* Cu2O (Pn-3m), +2.4% biaxial strain in the (001) plane: MACE-MPA-0 (machine-learned potential) (remark: without LO-TO splitting) highest-frequency Γ mode without LO–TO splitting 590 cm⁻¹; vs experiment: unstrained Cu2O (cuprite, Pn-3m): highest zone-centre phonon 605 cm⁻¹ (single crystal, infrared reflectance with Kramers-Kronig transformation)
* silicon (Si), atomically thin sheet: TPSS (remark: without LO-TO splitting) highest-frequency Γ mode without LO–TO splitting 591 cm⁻¹